Computed values

Within r²SCAN, CaFe2Si2 [I4/mmm] is found to have a dω/dP of the highest-frequency phonon of 4.8 cm-1/GPa, a Grueneisen coefficient of the highest-lying vibrational mode of 1.25, a minimum Grüneisen coefficient of vibrational modes with wavenumbers of at least 50 cm-1 of 1.25 and a bulk modulus of elasticity of 93 GPa.

As measured, CrN (Fm-3m) has a bulk modulus of 257 GPa (powder, 300 K, synchrotron X-ray diffraction in a large-volume press). Within r²SCAN, rock-salt chromium mononitride is found to have a dω/dP of the highest-frequency phonon of 4.1 cm-1/GPa, a Grueneisen coefficient of the highest-lying vibrational mode of 2.83, a minimum Grüneisen coefficient of vibrational modes with wavenumbers of at least 50 cm-1 of 2.83 and a bulk modulus of elasticity of 266 GPa.

HfVO4 [C2/m] was studied in r²SCAN+U, where its dω/dP of the highest-frequency phonon equals 4.9 cm-1/GPa, its Grueneisen coefficient of the highest-lying vibrational mode equals 0.80 and its bulk modulus of elasticity equals 147 GPa.

Within r²SCAN, ordered Cd0.125Zn0.875Se [F-43m] is found to have a dω/dP of the highest-frequency phonon of 5.4 cm-1/GPa, a Grueneisen coefficient of the highest-lying vibrational mode of 1.60, a minimum Grüneisen coefficient of vibrational modes with wavenumbers of at least 50 cm-1 of -1.5 and a bulk modulus of elasticity of 63 GPa.

V2WO8 [Cm] was studied in r²SCAN, where its dω/dP of the highest-frequency phonon equals -7.5 cm-1/GPa, its Grueneisen coefficient of the highest-lying vibrational mode equals -0.47, its minimum Grüneisen coefficient of vibrational modes with wavenumbers of at least 50 cm-1 equals -1.69 and its bulk modulus of elasticity equals 65 GPa.

In experiments on InTe (Fm-3m), the bulk modulus is 69.7 GPa (6-coordinate). rock-salt indium(II) telluride was studied in r²SCAN+rVV10, where its dω/dP of the highest-frequency phonon equals 6.0 cm-1/GPa, its Grueneisen coefficient of the highest-lying vibrational mode equals 3.40, its minimum Grüneisen coefficient of vibrational modes with wavenumbers of at least 50 cm-1 equals 3.4 and its bulk modulus of elasticity equals 50 GPa.

diindium pentatelluride(I) [Cc] was studied in r²SCAN+rVV10, where its dω/dP of the highest-frequency phonon equals 3.3 cm-1/GPa, its Grueneisen coefficient of the highest-lying vibrational mode equals 0.30, its minimum Grüneisen coefficient of vibrational modes with wavenumbers of at least 50 cm-1 equals -0.4 and its bulk modulus of elasticity equals 18 GPa.

Within r²SCAN+rVV10, MgMnSe2 [P-4m2] is found to have a dω/dP of the highest-frequency phonon of 6.9 cm-1/GPa, a Grueneisen coefficient of the highest-lying vibrational mode of 1.22, a minimum Grüneisen coefficient of vibrational modes with wavenumbers of at least 50 cm-1 of -2.2 and a bulk modulus of elasticity of 53 GPa.

Within r²SCAN+rVV10, BiSbS3 [Pnma] is found to have a dω/dP of the highest-frequency phonon of -1.3 cm-1/GPa, a Grueneisen coefficient of the highest-lying vibrational mode of -0.13, a minimum Grüneisen coefficient of vibrational modes with wavenumbers of at least 50 cm-1 of -0.23 and a bulk modulus of elasticity of 32 GPa.

La3BiO3 [C2/m] was studied in r²SCAN, where its dω/dP of the highest-frequency phonon equals 6.5 cm-1/GPa, its Grueneisen coefficient of the highest-lying vibrational mode equals 1.17, its minimum Grüneisen coefficient of vibrational modes with wavenumbers of at least 50 cm-1 equals -0.15 and its bulk modulus of elasticity equals 81 GPa.

Hf5Ge3 [P63/mcm] was studied in r²SCAN, where its dω/dP of the highest-frequency phonon equals 3.0 cm-1/GPa, its Grueneisen coefficient of the highest-lying vibrational mode equals 1.64, its minimum Grüneisen coefficient of vibrational modes with wavenumbers of at least 50 cm-1 equals 0.6 and its bulk modulus of elasticity equals 140 GPa.

Within r²SCAN, ordered In0.5Ga0.5F2 [Cmcm] is found to have a dω/dP of the highest-frequency phonon of 5.1 cm-1/GPa, a Grueneisen coefficient of the highest-lying vibrational mode of 0.34 and a bulk modulus of elasticity of 38 GPa.

Measurements on LiNbO3 (R3c) find a bulk modulus of 115.4 GPa (single crystal, 298 K, constant E, Reuss value from measured single-crystal elastic constants). ferroelectric LN [R3c] was studied in r²SCAN, where its dω/dP of the highest-frequency phonon equals 3.0 cm-1/GPa, its Grueneisen coefficient of the highest-lying vibrational mode equals 0.39, its minimum Grüneisen coefficient of vibrational modes with wavenumbers of at least 50 cm-1 equals 0.12 and its bulk modulus of elasticity equals 116 GPa.

WNiP2 [P63/mmc] was studied in r²SCAN, where its dω/dP of the highest-frequency phonon equals 3.0 cm-1/GPa, its Grueneisen coefficient of the highest-lying vibrational mode equals 1.57, its minimum Grüneisen coefficient of vibrational modes with wavenumbers of at least 50 cm-1 equals 1.41 and its bulk modulus of elasticity equals 204 GPa.

CrO(PO4) [Pnma] was studied in r²SCAN+U, where its dω/dP of the highest-frequency phonon equals 1.9 cm-1/GPa, its Grueneisen coefficient of the highest-lying vibrational mode equals 0.05 and its bulk modulus of elasticity equals 31 GPa.

Within r²SCAN, SrMg2O3 [Immm] is found to have a dω/dP of the highest-frequency phonon of 7.7 cm-1/GPa, a Grueneisen coefficient of the highest-lying vibrational mode of 1.66, a minimum Grüneisen coefficient of vibrational modes with wavenumbers of at least 50 cm-1 of 0.37 and a bulk modulus of elasticity of 122 GPa.